crystal & symmetry & case & functional & remark & result & expt. \\
\hline
RbK2OCl & P4/mbm & - & HSE06 & - & a-axis lattice constant 7.162 Å; lattice constant c 5.556 Å; theoretical density 2.507 g/cm³; average nearest-neighbor distance 2.795 Å; average nearest-neighbor distance around Rb (CN = 2) 2.778 Å & - \\
La8Ni6CO15 & C2/m & - & r2SCAN & - & a-axis lattice constant 5.599 Å; length of lattice vector b 26.35 Å; lattice constant c 5.599 Å & - \\
BaTiAs2O8 & C2/m & Ge_As defect, 1 of 8 replaced & HSE06 & - & a-axis lattice constant 8.549 Å; length of lattice vector b 5.456 Å; lattice constant c 7.782 Å; avg. dopant–NN distance (4 neighbors) 1.748 Å; change in cell volume per atom 0.600 % & - \\
AgAlSe2 & P-4m2 & Sn_Al defect, 1 of 8 replaced & r2SCAN & - & a-axis lattice constant 3.996 Å; lattice constant c 6.315 Å; avg. dopant–NN distance (4 neighbors) 2.728 Å; change in cell volume per atom 2.538 % & - \\
Al2Ga2N2PSb & Amm2 & - & r2SCAN & - & a-axis lattice constant 3.532 Å; length of lattice vector b 7.213 Å; lattice constant c 10.44 Å; theoretical density 4.674 g/cm³; average nearest-neighbor distance 2.098 Å; average nearest-neighbor distance around Ga (CN = 2) 2.062 Å & - \\
filled skutterudite Co4SnSb12 & - & Rh_Co defect, 1 of 8 replaced & r2SCAN & - & a-axis lattice constant 9.169 Å; avg. dopant–NN distance (6 neighbors) 2.633 Å; change in cell volume per atom 1.015 % & - \\
Sn2HgBi2 & P4/mbm & - & PBEsol & - & a-axis lattice constant 8.600 Å; lattice constant c 3.953 Å; theoretical density 9.723 g/cm³; average nearest-neighbor distance 3.220 Å; minimum interatomic distance 3.200 Å & - \\
IrAl3 & Cmcm & - & r2SCAN & - & a-axis lattice constant 4.269 Å; length of lattice vector b 7.395 Å; lattice constant c 7.738 Å; theoretical density 7.428 g/cm³; average nearest-neighbor distance 2.509 Å; average nearest-neighbor distance around Ir (CN = 11) 2.660 Å & - \\
CrFeSi & F-43m & - & r2SCAN & - & a-axis lattice constant 5.311 Å & - \\
PdSe2O5 & C2/c & Cu_Pd defect, 1 of 4 replaced & r2SCAN+rVV10 & - & a-axis lattice constant 12.18 Å; length of lattice vector b 5.440 Å; lattice constant c 7.241 Å; avg. dopant–NN distance (4 neighbors) 1.939 Å; change in cell volume per atom -1.025 % & - \\
Ga4B3As7 & Cm & Pb_Ga defect (site 3 of 4), 1 of 12 replaced & r2SCAN & - & a-axis lattice constant 6.539 Å; length of lattice vector b 3.770 Å; lattice constant c 21.99 Å; avg. dopant–NN distance (4 neighbors) 2.626 Å; change in cell volume per atom 2.477 % & - \\
MgV2O4 & I41/amd & Ca substituting for Mg, 1 in 4 & r2SCAN & not the ground state & a-axis lattice constant 6.014 Å; lattice constant c 8.424 Å; avg. dopant–NN distance (4 neighbors) 2.156 Å; change in cell volume per atom 3.138 % & - \\
In2Ga5As5Sb2 & Cm & Fe substituting for Ga (site 5 of 5), 1 in 15 & r2SCAN & - & a-axis lattice constant 7.245 Å; length of lattice vector b 4.175 Å; lattice constant c 24.19 Å; avg. dopant–NN distance (4 neighbors) 2.562 Å; change in cell volume per atom -0.497 % & - \\
TaW3N4 & Pmm2 & Mo_W defect (site 2 of 3), 1 of 12 replaced & r2SCAN & - & a-axis lattice constant 2.875 Å; length of lattice vector b 2.882 Å; lattice constant c 9.964 Å; avg. dopant–NN distance (6 neighbors) 2.227 Å; change in cell volume per atom -0.016 % & - \\
Mg3Sn5O8 & P4mm & - & r2SCAN+rVV10 & - & a-axis lattice constant 5.459 Å; lattice constant c 8.893 Å; theoretical density 4.978 g/cm³; average nearest-neighbor distance 2.054 Å; average nearest-neighbor distance around Mg (CN = 4) 1.978 Å & - \\
Ta4AlC3 & P6_3/mmc & Pd_Ta defect (6-fold site), with 3.12% palladium & r2SCAN & - & a-axis lattice constant 3.123 Å; lattice constant c 24.22 Å; avg. dopant–NN distance (6 neighbors) 2.307 Å; change in cell volume per atom 0.153 % & - \\
Ge3P4 & P-43m & In_Ge defect, 1 of 24 replaced & r2SCAN & - & a-axis lattice constant 5.243 Å; avg. dopant–NN distance (4 neighbors) 2.532 Å; change in cell volume per atom 0.911 % & - \\
ordered InTe0.25Se0.375S0.375 & Cm & - & r2SCAN+D3(BJ) & - & a-axis lattice constant 17.12 Å; length of lattice vector b 4.050 Å; lattice constant c 13.97 Å; theoretical density 5.203 g/cm³; average nearest-neighbor distance 2.628 Å; ∠(a, c) of the conventional cell 96.76 ° & - \\
Sc4Pt2AgCu & R-3m & - & r2SCAN & - & a-axis lattice constant 4.662 Å; lattice constant c 22.88 Å & - \\
BeHg2Te3 & P3m1 & Bi substituting for Te (site 4 of 6), 1 in 24 & r2SCAN & - & a-axis lattice constant 4.412 Å; lattice constant c 22.16 Å; average nearest-neighbor distance at the doped site 2.490 Å; change in cell volume per atom 0.046 % & - \\
ordered Hg0.4Zn0.6Se0.2Te0.8 & Cm & I_Te defect (site 3 of 4), 1 of 12 replaced & r2SCAN & - & a-axis lattice constant 7.702 Å; length of lattice vector b 4.444 Å; lattice constant c 18.23 Å; avg. dopant–NN distance (4 neighbors) 3.060 Å; change in cell volume per atom 2.898 % & - \\
InAlO3 & R3c & Sn substituting for Al, 1 in 8 & r2SCAN & - & a-axis lattice constant 5.204 Å; lattice constant c 13.49 Å; avg. dopant–NN distance (6 neighbors) 2.059 Å; change in cell volume per atom 3.675 % & - \\
kesterite-type MgCu2SnSe4 & - & As_Se defect, 1 of 16 replaced & r2SCAN & - & a-axis lattice constant 5.733 Å; lattice constant c 11.67 Å; avg. dopant–NN distance (4 neighbors) 2.458 Å; change in cell volume per atom -0.123 % & - \\
AgC4N3 & Ima2 & Rh_Ag defect, with 16.7% rhodium & r2SCAN+rVV10 & - & a-axis lattice constant 7.776 Å; length of lattice vector b 9.596 Å; lattice constant c 6.163 Å; change in cell volume per atom -3.131 % & - \\
Fe3Pt4Ni & Pmma & - & r2SCAN & - & a-axis lattice constant 8.703 Å; length of lattice vector b 5.478 Å; lattice constant c 4.601 Å & - \\
M-YTaO4 & C2/c & - & HSE06 & - & a-axis lattice constant 6.966 Å; length of lattice vector b 10.96 Å; lattice constant c 5.049 Å; theoretical density 7.563 g/cm³; average nearest-neighbor distance 1.957 Å; ∠(a, c) of the conventional cell 130.5 ° & b = 10.922 Å (powder X-ray diffraction, on the paper's own axes); YTaO4 (phase not stated): density 7.5 g/cm³ (Nb-activated phosphor) \\
HfS2 & R-3m & - & HSE06+D3 & - & a-axis lattice constant 3.617 Å; lattice constant c 36.50 Å; theoretical density 5.845 g/cm³; average nearest-neighbor distance 2.532 Å; mean interlayer spacing ⟨d⟩ 6.083 Å & HfS2 (hexagonal, P-3m1): density 6.03 g/cm³ (theoretical density) \\
α-NiMoO4 & C2/m & - & HSE06 & - & a-axis lattice constant 9.600 Å; length of lattice vector b 8.782 Å; lattice constant c 7.642 Å; ∠(a, c) of the conventional cell 114.0 ° & a = 9.592, b = 8.755, c = 7.655 Å (powder, X-ray diffraction, on the paper's own axes) \\
InGa2As3 & P-4m2 & - & r2SCAN & - & a-axis lattice constant 4.102 Å; lattice constant c 17.53 Å & - \\
CoAuCuSn3 & P-3m1 & Fe_Cu defect, 1 of 6 replaced & r2SCAN & doubtful & a-axis lattice constant 4.103 Å; lattice constant c 15.76 Å; avg. dopant–NN distance (8 neighbors) 2.659 Å; change in cell volume per atom 0.208 % & - \\
WZnAl2 & I4/mmm & Ge_Al defect, 1 of 18 replaced & r2SCAN & - & a-axis lattice constant 3.770 Å; lattice constant c 8.209 Å; avg. dopant–NN distance (12 neighbors) 2.763 Å; change in cell volume per atom -0.003 % & - \\
Co7Pd2Ni5 & P3m1 & Al_Co defect (site 6 of 7), with 4.76% aluminum & PBEsol & - & a-axis lattice constant 2.521 Å; lattice constant c 28.42 Å; avg. dopant–NN distance (12 neighbors) 2.504 Å; change in cell volume per atom 0.422 % & - \\